Calculated properties

Crystal	Space group	Case	Theory	Remark	Top optical phonon [cm⁻¹]	expt.
BaSr3Ni4Si4	I4mm, no. 107	pressurized to 3 GPa	r2SCAN	without LO-TO splitting	342	-
Nb3Se	Pm-3n, no. 223	-	r2SCAN	without LO-TO splitting	269	-
CdAs2	I4_122, no. 98	pressurized to 1.5 GPa	PBEsol	without LO-TO splitting	258	-
La2ScAu	P4mm	-	HSE06	doubtful: it relaxed to a cell whose proportions differ from the given one's by over 8%; without LO-TO splitting	178	-
Ba2Cu3S5	Cmmm, no. 65	under biaxial strain of +2% in the (001) plane	PET-MAD-S 1.6 (machine-learned potential)	without LO-TO splitting	344	-
LiCu2BiS4	I-42m, no. 121	(001) plane strained biaxially by +1.5%, remaining dimensions unchanged	r2SCAN	without LO-TO splitting	369	-
trigonal BaSi2	P-3m1, no. 164	-	HISS	without LO-TO splitting	427	BaSi2 (orthorhombic, Pnma): highest zone-centre phonon 486 cm⁻¹ (film, Raman microscopy)
Sr2InO3F	P4/nmm	on the lattice of Ba2InO3F	HISS	without LO-TO splitting	595	-
CuPt-ordered GaAlAs2	-	-	PBEsol	without LO-TO splitting	358	-
Mg2ScAu	F-43m, no. 216	-	HSE06	without LO-TO splitting	283	-
BaCu2Ni	R3m, no. 160	-	HSE06	without LO-TO splitting	217	-
BaSrAuZn	R3m, no. 160	-	SevenNet-l3i5 (machine-learned potential)	without LO-TO splitting	153	-
Ca2Au2CoNiP4	C222, no. 21	-	r2SCAN	without LO-TO splitting	412	-
WRuCo2	P4/mmm, no. 123	-	optB88-vdW	without LO-TO splitting	244	-
ZnGa2GeO6	P-3m1, no. 164	-	rVV10	without LO-TO splitting	741	-
SrHOBr	P63mc	on the lattice of SrHOCl	r2SCAN+D3(BJ)	without LO-TO splitting	3771	-
Fr2ZnF5	P4/mmm	+2% uniaxial strain along [110]	HSE06	without LO-TO splitting	471	-
Fr2NbSeCl5	I4mm, no. 107	uniaxial [001] strain of -3%	PBEsol	without LO-TO splitting	337	-
Ag10CoNi	I4/mmm	-	PET-OMat-S (machine-learned potential)	without LO-TO splitting	196	-
CsLiSe	P4/nmm, no. 129	-	PET-OMAD-S (machine-learned potential)	without LO-TO splitting	338	-
SrSnSe2	Cm, no. 8	-	PBEsol	without LO-TO splitting	167	-
Ca2Rh3Ni	R-3m, no. 166	uniaxial [1-100] strain of +2%	PET-OMat-S (machine-learned potential)	without LO-TO splitting	248	-
La2NiAs2	I4/mmm, no. 139	-	HSE06	without LO-TO splitting	318	-
Rb3NbO4	I4/mmm, no. 139	-	optB88-vdW	without LO-TO splitting	754	-